Computed values

Crystal & Space group & Functional & Result & experimental value \\
\hline
copper manganite & Imma, No. 74 & r2SCAN meta-GGA & volume 11 Å³ per atom & CuMn2O4 (Fd-3m): volume = 10.25 Å³/atom (diffraction) \\
La2Rh3IrSi4 & Ibam & r2SCAN meta-GGA & formation energy -1.1 eV per atom & - \\